DFT-PBE predicts that CsRbH2 in P4/mmm (remark: without LO-TO splitting) has a highest-frequency Γ mode without LO–TO splitting of 541 cm^-1.
DFT-PBE predicts that a sheet of BiTeI (isotropic in-plane strain of +1.5%) (remark: without LO-TO splitting) has a highest-frequency Γ mode without LO–TO splitting of 141 cm^-1.
DFT-PBE gives β-Si3N4 in P63/m (-1% uniaxial strain along [1-100]) (remark: without LO-TO splitting) a highest-frequency Γ mode without LO–TO splitting of 1032 cm^-1. Experiment gives unstrained Si3N4 (P63/m) a highest zone-centre phonon of 1047 cm⁻¹ (Raman).
DFT-PBE gives K2ClBr in R-3m (+3% uniaxial strain along [11-20], other dimensions held) (remark: without LO-TO splitting) a highest-frequency Γ mode without LO–TO splitting of 137 cm^-1.
MACE-MPA-0 (machine-learned potential) predicts that L10 TiGa (remark: without LO-TO splitting) has a highest-frequency Γ mode without LO–TO splitting of 243 cm^-1.
SevenNet-0 (machine-learned potential) predicts that CsNdTi2O6 in P4/mmm (remark: without LO-TO splitting) has a highest-frequency Γ mode without LO–TO splitting of 701 cm^-1.
PET-MAD-S 1.6 (machine-learned potential) predicts that Pd₂Au in Immm (under +2.25% shear between [100] and [010]) (remark: without LO-TO splitting) has a highest-frequency Γ mode without LO–TO splitting of 172 cm^-1.
PET-MAD-S 1.6 (machine-learned potential) gives AuAlPt₂F₁₂ in P1̄ (remark: without LO-TO splitting) a highest-frequency Γ mode without LO–TO splitting of 626 cm^-1.
DFT-PBE predicts that BAlP2 in P3m1 (remark: without LO-TO splitting) has a highest-frequency Γ mode without LO–TO splitting of 685 cm^-1.
AM05 gives a sheet of SnCdSSe (remark: without LO-TO splitting) a highest-frequency Γ mode without LO–TO splitting of 262 cm^-1.
DFT-PBE predicts that MgY₂Te₄ in P6̄m2 (biaxially strained by +2% in the (0001) plane) (remark: without LO-TO splitting) has a highest-frequency Γ mode without LO–TO splitting of 249 cm^-1.
PBE+D3(BJ) predicts that hexagonal La2O3 in P-3m1 (+3% biaxial strain in the (0001) plane) (remark: without LO-TO splitting) has a highest-frequency Γ mode without LO–TO splitting of 428 cm^-1. In the lab, unstrained La2O3 (P-3m1) shows a highest zone-centre phonon of 408 cm⁻¹ (single crystal, Raman spectroscopy).
SevenNet-0 (machine-learned potential) gives ZnSbAsO in P4/nmm (remark: without LO-TO splitting) a highest-frequency Γ mode without LO–TO splitting of 243 cm^-1.
MACE-MPA-0 (machine-learned potential) gives WGeSi in I4mm (remark: without LO-TO splitting) a highest-frequency Γ mode without LO–TO splitting of 302 cm^-1.
PET-OMat-S (machine-learned potential) gives Ag₆InSn in P4/mmm (remark: without LO-TO splitting) a highest-frequency Γ mode without LO–TO splitting of 136 cm^-1.
PET-OMat-S (machine-learned potential) gives Pb2CGe in R3m (remark: without LO-TO splitting) a highest-frequency Γ mode without LO–TO splitting of 414 cm^-1.
PET-OMat-S (machine-learned potential) predicts that In₆P₅As in Pmm2 (remark: without LO-TO splitting) has a highest-frequency Γ mode without LO–TO splitting of 320 cm^-1.
MACE-MPA-0 (machine-learned potential) predicts that SrAl2TiO6 in P4/mmm (remark: without LO-TO splitting) has a highest-frequency Γ mode without LO–TO splitting of 875 cm^-1.
PET-OMAD-S (machine-learned potential) gives zinc-blende GaAs in F-43m (remark: without LO-TO splitting) a highest-frequency Γ mode without LO–TO splitting of 255 cm^-1. In the lab, GaAs (F-43m) shows a highest zone-centre phonon of 269.1 cm⁻¹ (polycrystal, 295 K, micro-Raman).
GFN1-xTB (tight binding) predicts that ordered In₀.₅Ga₀.₅P in P3m1 (biaxially strained by -1.5% in the (0001) plane) (remark: without LO-TO splitting) has a highest-frequency Γ mode without LO–TO splitting of 377 cm^-1. As measured, unstrained In0.5Ga0.5P (alloy, F-43m) has a highest zone-centre phonon of 372 cm⁻¹ (infrared transmission).
DFT-PBEsol predicts that D022 TiAl₃ (at p = 3 GPa) (remark: without LO-TO splitting) has a highest-frequency Γ mode without LO–TO splitting of 363 cm^-1.
MACE-MPA-0+D3(BJ) (machine-learned potential) predicts that In2Ga2AlSb5 in R3m (+1.5% biaxial strain in the (0001) plane, other dimensions held) (remark: without LO-TO splitting) has a highest-frequency Γ mode without LO–TO splitting of 283 cm^-1.
PET-MAD-S 1.6 (machine-learned potential) predicts that Ti4AlN3 in P63/mmc (+2% biaxial strain in the (0001) plane) (remark: without LO-TO splitting) has a highest-frequency Γ mode without LO–TO splitting of 578 cm^-1. When unstrained Ti4AlN3 (P63/mmc) is measured, the highest zone-centre phonon is 596 cm⁻¹ (highest Raman-active mode, E1g, Raman spectroscopy).
DFT-PBE predicts that ordered Mg₀.₅Zn₀.₅O in P4̄m2 (biaxially strained by +2.4% in the (100) plane) (remark: without LO-TO splitting) has a highest-frequency Γ mode without LO–TO splitting of 499 cm^-1.
DFT-PBEsol predicts that Al₃NAsSb in P3m1 (remark: without LO-TO splitting) has a highest-frequency Γ mode without LO–TO splitting of 655 cm^-1.
PET-OMat-S (machine-learned potential) gives Ga2AsSb in P3m1 (remark: without LO-TO splitting) a highest-frequency Γ mode without LO–TO splitting of 233 cm^-1.
GFN1-xTB (tight binding) predicts that SnSi₅ in P3m1 (under +1.2% shear between [0001] and [112̄0]) (remark: without LO-TO splitting) has a highest-frequency Γ mode without LO–TO splitting of 468 cm^-1.
DFT (LDA) predicts that B₃PAsSb in P3m1 (remark: without LO-TO splitting) has a highest-frequency Γ mode without LO–TO splitting of 764 cm^-1.
DFT (LDA) predicts that In₃Te₄ in Fd3̄m (remark: without LO-TO splitting) has a highest-frequency Γ mode without LO–TO splitting of 152 cm^-1.
PET-OMat-S (machine-learned potential) gives ordered VS₁.₇₅Se₀.₂₅ in R3m (remark: without LO-TO splitting) a highest-frequency Γ mode without LO–TO splitting of 386 cm^-1.
DFT-PBE predicts that BaTiO3 in Amm2 (+2% uniaxial strain along [010]) (remark: without LO-TO splitting) has a highest-frequency Γ mode without LO–TO splitting of 565 cm^-1. When unstrained BaTiO3 (Amm2) is measured, the highest zone-centre phonon is 532 cm⁻¹ (Raman scattering).
r²SCAN+D3(BJ)-ATM predicts that Cd3MgZn2O6 in P31m (remark: without LO-TO splitting) has a highest-frequency Γ mode without LO–TO splitting of 566 cm^-1.